Simulation summary

In experiments on MgSnN2 (alloy, Fm-3m), the band gap is 2.3 eV.
Q: What does hybrid DFT (HSE06) give for tetragonal MgSnN₂ (magnesium tin nitride) [#122]?
A: The calculated smallest direct gap is 2.223 eV.

Task: estimate the DFT (r2SCAN) result for BaCaHf2O6 [Imm2] (remark: without LO-TO splitting).
Answer: highest zone-center phonon 805 cm-1

Task: estimate the DFT (r2SCAN) result for In5As4Sb [R3m] (at 1.5 GPa).
Answer: change in volume -2.591 %

Task: estimate the vdW-DF2 result for monoclinic Ca₆O₂Se₃ [#12].
Answer: volume 24.1 Å³/atom

Task: estimate the DFT-PBEsol result for cubic H₆LiMgRh [#216].
Answer: lowest optical phonon at the zone centre (negative if imaginary) 179.3 cm⁻¹, mean electronic relative permittivity 5.144, long-wavelength refractive index (mean over directions) 2.268 and birefringence (extraordinary less ordinary index) 0.000

Q: What does hybrid DFT (HSE06) give for cubic Au₇Co [#225] (remark: not the ground state)?
A: The magnetic moment is 0.26 μB/atom.

Task: estimate the DFT (r2SCAN) result for tetragonal CuTi₂Zn [#139].
Answer: calculated band gap 0.00 eV

Q: What does DFT (r2SCAN) give for monoclinic Cl₂FY [#15]?
A: The formation energy is -3.25 eV/atom.

Task: estimate the PET-OMat-S (machine-learned potential) result for tetragonal BErPtRh₂ [#123].
Answer: volume 15.0 Å³/atom

Task: estimate the DD-RSH-CAM+SOC result for tetragonal AlGaIn₂S₄ [#82].
Answer: calculated smallest direct gap 2.599 eV

Q: What does HSE03 give for cubic FeMn₂Sn [#216]?
A: The volume is 17.0 Å³/atom.

Q: What does hybrid DFT (HSE06) give for orthorhombic CdInMn [#47] (lattice fixed to that of MnInAl)?
A: The density of states within about 0.4 eV of the Fermi level is 0.340 states/eV per atom and the largest spin moment on one atom is 4.083 μB.

Task: estimate the HSEsol result for tetragonal CoSi₂ (cobalt disilicide) [#140].
Answer: density of states within about 0.2 eV of the Fermi level 0.236 states/eV per atom

Task: estimate the DFT-PBEsol result for ZnGa2Se4 [P-42m].
Answer: volume 23.5 Å³/atom

Task: estimate the DFT-PBEsol result for orthorhombic B₂S₄Sr [#66].
Answer: lowest optical phonon at the zone centre (negative if imaginary) 51.90 cm⁻¹, mean electronic relative permittivity 5.136, mean lattice thermal conductivity at 300 K 7.699 W/(m K), mean lattice thermal conductivity at 300 K with a single isotope of each element 7.906 W/(m K) and long-wavelength refractive index (mean over directions) 2.266

Q: What does HSE06+D3(BJ) give for LiYTe2 [R3m] (remark: without LO-TO splitting)?
A: The highest zone-center phonon is 324 cm-1.